Calculated properties

At the WC level, SrO (space group P63/mmc) (started as wurtzite) shows an E_form of -2.89 eV atom⁻¹. Experiment gives SrO (NaCl type, Fm-3m) a formation enthalpy of -592 kJ/mol (298 K). At the GGA-PBEsol level, Ni2 Sc3 Zn1 (space group P4/mmm, No. 123) shows an atomic volume of 16.1 Å³/atom. At the MACE-MPA-0 (machine-learned potential) level, Ag2 Cd1 S3 Se1 Si1 (space group Cm, No. 8) (remark: without LO-TO splitting) shows a top zone-centre optical mode of 453 cm^-1. At the HSE06 hybrid DFT level, Mo2PtAu (space group Cmmm) shows a calculated E_gap of 0.00 eV. According to GGA-PBEsol, Hf2FeRh (space group P4/mmm) has an atomic volume of 15.9 Å³/atom. At the r2SCAN+D3(BJ)+SOC level, scandium oxide (space group Pbcn, No. 60) (with the lattice vectors of In2O3) shows a calculated E_gap of 3.99 eV. In the lab, unstrained Sc2O3 (Ia-3) shows a band gap of 6.0 eV (approximate). At the r2SCAN-L level, Bi2 Ni1 Pt1 (space group P-3m1, No. 164) shows an atomic volume of 21.6 Å³/atom. According to r2SCAN meta-GGA, LiVCoAl (space group F-43m) (-2.4% biaxial strain in the (001) plane) has a lowest optical phonon frequency at Γ (imaginary shown as negative) of 239.9 cm^-1. At the revTPSS level, zinc-blende ZnTe (+1.2% [001] uniaxial strain) shows an atomic volume of 28.1 Å³/atom. Experimentally, unstrained ZnTe (F-43m) has a volume of 28.22 Å³/atom (diffraction). At the PET-OMat-S (machine-learned potential) level, Ni5 V1 (space group C2/m, No. 12) (+0.5% [001] uniaxial strain) shows an elastic strain energy of 0.195 meV/atom and an axial stress under uniaxial loading (tensile positive) of 1.142 GPa. According to HSE06 hybrid DFT, SnSi7 (space group I-42m) (at 4 GPa) has a calculated direct band gap of 1.114 eV. According to HSE06 hybrid DFT, potassium hexachloroniobate(V) (space group R-3, No. 148) (at a pressure of 8 GPa) has a calculated direct band gap of 3.170 eV. According to SOGGA, Zn3In (space group I4/mmm) has an electronic DOS in a window of about ±0.2 eV centered on the Fermi energy of 0.293 states/eV per atom. At the DD-RSH-CAM level, ordered Rb0.5K1.5S (space group P-4m2, No. 115) shows a calculated direct band gap of 4.442 eV. At the r2SCAN meta-GGA level, Pt1 Si2 Sr1 (space group R-3m, No. 166) shows a ρ_calc of 6.798 g/cm^3, an average nearest-neighbor distance of 2.652 angstrom, a lattice parameter a of 4.104 angstrom, a c lattice constant of 17.02 angstrom and an average nearest-neighbor distance at the 6-coordinate Si site of 2.628 angstrom. At the HSE06 hybrid DFT level, SrIr3B2 (space group P6/mmm) (remark: without LO-TO splitting) shows a top zone-centre optical mode of 660 cm^-1.